First-principles data

Calculations on melilite-type Ca$_2$MgGe$_2$O$_7$ with a hybrid's calculation of manganese's light (HSE06 ΔSCF on r²SCAN+U's structure, scaled to measurement) yield an emission energy E$_{em}$ of Mn²⁺ of 2.37 eV. Calculations on SrCdSiS$_4$ (Ama2, orthorhombic) with a hybrid's calculation of manganese's light (HSE06 ΔSCF on r²SCAN+U's structure, scaled to measurement) yield an emission energy E$_{em}$ of Mn²⁺ of 1.92 eV.